compound, symmetry, system, theory, remark, result, expt.
chalcopyrite silver selenogallate, -, -, LAK, -, formation energy per atom -0.60 eV per atom, "formation enthalpy -0.6203 eV/atom (298 K, EMF)"
wurtzite cadmium monosulfide, -, (11-20) in-plane biaxial strain of +0.5%, DFT-HSE06, -, calculated E_g^dir 2.110 eV, unstrained CdS (P63mc): band gap 2.5 eV
trigonal TiMo3S4Te4, "P3m1, trigonal", uniaxial strain ∥ [11-20]: +0.5%, rVV10, -, electronic density of states near the Fermi level (within about 0.4 eV) 0.400 states/eV per atom; total energy per atom referenced to zero strain 0.151 meV/atom; longitudinal stress in uniaxial tension (+) or compression (−) 0.452 GPa, -
rhombohedral ordered Cd0.4Zn0.6S0.4Se0.6, "R3m, rhombohedral", "+2% biaxial strain parallel to (11-20), zero out-of-plane strain", DFT-HSE06, -, calculated E_g^dir 1.573 eV; total energy per atom referenced to zero strain 8.175 meV/atom; average in-plane stress (σ_xx + σ_yy)/2 (tensile > 0) 2.607 GPa, -
tetragonal BaSrAg, "I4mm, tetragonal", -, DFT-HSE06, doubtful, mean carrier speed at the Fermi energy 4.009 10⁵ m/s, -
cubic LiNbPtZn, "F-43m, cubic", -, WC, -, calculated VBM–CBM gap 0.37 eV, -
monoclinic NaZrO3, "C2/m, monoclinic", -, DFT (LDA), -, atomic volume 12.8 Å³/atom, -
trigonal ordered MgSe0.5Te0.5, "P3m1, trigonal", (0001) in-plane biaxial strain of -0.5%, DFT-r2SCAN, -, unit-cell edge length a 4.369 Å; c-axis lattice parameter 7.166 Å; density 3.577 g/cm³; avg. NN distance r_NN 2.627 Å; shortest Te–neighbor distance in the first coordination shell 2.739 Å; largest Te–ligand distance in the first coordination shell 2.800 Å, -
CsRbAu2O4, Amm2, -, DFT-HSE06, -, lowest q = 0 optical phonon frequency ν_opt (minus sign if imaginary) 46.38 cm-1, -
t-elemental selenium, -, uniaxial strain ∥ [0001]: +1%, PET-MAD-S 1.6+D3(BJ) (machine-learned potential), -, atomic volume 27.5 Å³/atom, unstrained Se (P3121): volume 26.10 Å³/atom (diffraction)
zinc blende aluminum monophosphide, "F-43m, cubic", uniaxial strain ∥ [111]: +3.6%, r²SCAN+D3(BJ)-ATM, -, lowest q = 0 optical phonon frequency ν_opt (minus sign if imaginary) 422.6 cm-1; mean clamped-ion dielectric constant 7.372; orientationally averaged refractive index in the long-wavelength limit 2.715; refractive index difference n_e − n_o 0.050, "unstrained AlP (cubic, F-43m): electronic permittivity 7.4; unstrained AlP (zincblende, F-43m): refractive index 3 (at 500 nm)"
monoclinic InGa4AlNSb5, "Cm, monoclinic", -, DFT (LDA), -, electronic density of states near the Fermi level (within about 0.4 eV) 0.153 states/eV per atom, -